First-principles data

At the GGA-PBEsol level, alpha-Si3N4 (P31c) (-2.25% biaxial strain in the (0001) plane) shows an out-of-plane strain ε⊥ for the (0001) orientation of 1.403 %.

According to LDA, AlBN2 (P-6m2) has a cell volume per atom of 13 Å³ per atom.

According to GW (G0W0 from PBE), KTaO3 (Pm-3m) (-3% uniaxial strain along [111]) has a calculated direct band gap of 3.873 eV. In the lab, unstrained KTaO3 (Pm-3m) shows a smallest direct gap of 4.35 eV (single crystal, spectroscopic ellipsometry).

At the GGA-PBEsol level, Co3Ge2S2 (R-3m) (+2.4% uniaxial strain along [0001]) shows a cell volume per atom of 13 Å³ per atom.

According to MACE-MPA-0 (machine-learned potential), TiO2 (Fd-3m) (at 4.5 GPa) has a cell volume per atom of 24 Å³ per atom. Experiment gives TiO2 (P42/mnm) at ambient pressure a volume of 10.41 Å³/atom (diffraction).

According to rVV10, In3Ge2 (R-3m) has a cell volume per atom of 25 Å³ per atom.

According to GGA-PBE, NbNiGe2Si2 (C2) has an electronic DOS in a window of about ±0.2 eV centered on the Fermi energy of 0.692 states/eV per atom.

At the GGA-PBE level, Sr2RuNbO6 (P4/mmm) shows a cell volume per atom of 13 Å³ per atom.